DFT results

Calculations on Al replacing Ni in K₂PdNiH₆ (space group P3̄m1, trigonal) (1 out of 6) with GGA-PBEsol yield an energy of substitution of 0.82 eV.
Calculations on a neutral La vacancy in BaLaAl₂O₆ (space group Fm3̄m, cubic) (40-atom cell, μ_i = μ_i(pure element)) with HSE (remark: doubtful: it includes the strain energy of another functional's geometry) yield a formation enthalpy of 15.20 eV.
With r²SCAN, we obtain for an In₂BiTe(0 0 1) slab (space group Cmcm, orthorhombic) (film 12.4 angstroms in thickness) a specific surface energy of 0.19 J/m2.
With MACE-MPA-0 (machine-learned potential), we obtain for BaInAgSSe2 (space group Cmcm) a Debye temperature (elastic) of 182.8 K.
With GGA-PBEsol, we obtain for a neutral P vacancy (next to 5 Co and 1 Ni) in Co₃NiP₄ (space group Pm, monoclinic) (32-atom cell, μ_i = μ_i(pure element)) a formation enthalpy of 1.21 eV.
With r²SCAN, we obtain for Y3Sc2AlPN5 (space group P1) (close pair) (remark: doubtful) a defect pairing energy (negative when pairing is favourable) of -0.689 eV.
With GGA-PBEsol, we obtain for TiWNiCu (space group P4mm, tetragonal) a cell parameter a of 2.645 Å and a lattice parameter c of 7.552 Å.
Calculations on a Mo₂CoB₂(1 0 0) slab (space group Immm, orthorhombic) (film 7.9 angstroms in thickness) with r²SCAN (remark: doubtful: the cells may differ in a second way, such as a distortion that only some of them made, so their differences needn't come from the stated change) yield an E_vac − E_F of 4.56 eV.
Calculations on a CoCu₂(0 0 1) slab (space group I4/mmm, tetragonal) (film 11.0 angstroms in thickness) with GGA-PBEsol yield a density of electronic states g(E) within roughly 0.2 eV on either side of the Fermi level of 0.923 states/eV per atom, a spin polarization P close to the Fermi level of -62.33 % and a maximum spin magnetic moment on a single atom of 1.561 Bohr magnetons.
With HLE17, we obtain for the (010) surface of CdTe (space group Pbca) (13.8 Å film) a computed minimum direct band gap of 1.955 eV. As measured, bulk CdTe (F-43m) has a band gap of 1.44 eV.
Calculations on In replacing Sn in Hf₂ZrSnSe₈ (space group P3m1, trigonal) (1 out of 4) with r2SCAN+D3(BJ) yield a computed largest eigenvalue gap in the neighborhood of the Fermi level of 0.604 eV and a computed gap between the highest occupied and lowest unoccupied levels of 0.000 eV.
Calculations on a (010) film of Cr₂O₃ (roughly 8 angstroms thick) with r²SCAN (remark: not the ground state) yield an EA of 3.42 eV.